DFT results

Ba2O6TaTi (P4/mmm) (at a pressure of 12 GPa) was studied in DFT (PBE), where its V/N equals 13 A^3/atom. Within PET-OMat-S (machine-learned potential), AlGaInSb3 (Imm2) is found to have a V/N of 32 A^3/atom. BiNaY (I4/mmm) (biaxial ε∥ = -3%, (001) plane) was studied in revPBE, where its V/N equals 29 A^3/atom. Ru4Ta3Ti (Cmmm) was studied in PET-OMat-S (machine-learned potential), where its V/N equals 16 A^3/atom. Experiment gives unstrained PbSe (Fm-3m) a volume of 28.45 Å³/atom (120 K, diffraction). rock-salt PbSe (uniaxial [110] strain of +1.6%) was studied in RPBE, where its V/N equals 31 A^3/atom. Within DFT-LDA, Si2TiZr (Pmm2) (at a pressure of 15 GPa) is found to have a V/N of 14 A^3/atom. Within DFT (PBE), Ag2BrI (C2/m) is found to have a V/N of 27 A^3/atom. Measurements on unstrained FeS2 (Pnnm) find a volume of 13.61 Å³/atom (diffraction). orthorhombic FeS2 (uniaxial [001] strain of -0.8%) was studied in DFT-LDA, where its V/N equals 13 A^3/atom. Within DFT (PBE), Cr5Te8 (P-3m1) (biaxial ε∥ = +1%, (0001) plane) is found to have a V/N of 26 A^3/atom. Experimentally, unstrained O3PbTi (P4mm) has a volume of 12.63 Å³/atom (diffraction). tetragonal O3PbTi (biaxial ε∥ = -1.6%, (001) plane) was studied in revTPSS (remark: doubtful: it relaxed to a cell whose proportions differ from the given one's by over 8%), where its V/N equals 12 A^3/atom. As measured, Sb (R-3m) has a volume of 30.21 Å³/atom (299 K, diffraction). gray antimony (Sb) was studied in DFT (PBEsol), where its V/N equals 30 A^3/atom. double perovskite Cs2AgAsCl6 (Fm-3m) (+2.4% uniaxial strain along [001]) was studied in PET-MAD-S 1.6 (machine-learned potential), where its V/N equals 29 A^3/atom.